{"compound": "Y₃O₃TeCl", "space_group": "P4/nmm, #129", "method": "r2SCAN+rVV10", "volume [Å3/atom]": 18}
{"compound": "FeCo₂Sn₃As₄", "space_group": "C2/c, #15", "system": "without spin polarization", "method": "r2SCAN+rVV10", "density ρ [g/cm³]": 7.79, "cohesive energy per atom [eV/atom]": 3.85, "electronic DOS g(EF) [per eV per atom]": 0.348}
{"compound": "Ti15CrC13", "space_group": "R3m", "method": "DFT-PBEsol", "magnetization M [Bohr magnetons per atom]": 0.0}
{"compound": "Ni₈Sn", "space_group": "I4/mmm, #139", "method": "DFT-PBEsol", "density ρ [g/cm³]": 9.62, "formation energy ΔEcp relative to the most competing phases [meV/atom]": 40, "electronic DOS g(EF) [per eV per atom]": 1.43}
{"compound": "V₅GaSb₂(101) surface", "space_group": "I4/mcm, #140", "method": "DFT-r2SCAN", "remark": "may be polar", "E_surf [J m-2]": 1.5}
{"compound": "SiB2O5", "space_group": "P21", "method": "r2SCAN+rVV10", "magnetization M [Bohr magnetons per atom]": 0.0}
{"compound": "MgMnRhSn", "space_group": "I-4m2", "method": "DFT-r2SCAN", "magnetization M [Bohr magnetons per atom]": 1.0}
{"compound": "TaRe₂Al", "space_group": "Fm3̄m, #225", "method": "DFT-r2SCAN", "magnetization M [Bohr magnetons per atom]": 0.0}
{"compound": "Fe₂CoIr₃", "space_group": "Cmmm, #65", "method": "DFT-r2SCAN", "bulk modulus B [GPa]": 252}
{"compound": "Ag₂GaAlTe₄", "space_group": "I4̄, #82", "method": "DFT-r2SCAN", "density ρ [g/cm³]": 5.56, "formation energy ΔEcp relative to the most competing phases [meV/atom]": 1, "cohesive energy per atom [eV/atom]": 3.04}
{"compound": "IrB", "space_group": "I4₁md, #109", "method": "DFT-r2SCAN", "volume [Å3/atom]": 11}
{"compound": "GdBiO₃", "space_group": "R3̄, #148", "method": "DFT-HSE06", "theoretical VBM–CBM gap [eV]": 3.9, "measured": "GdBiO3 (fluorite-type cubic, Fm-3m): band gap 2.25 eV (powder, UV-Vis diffuse reflectance)"}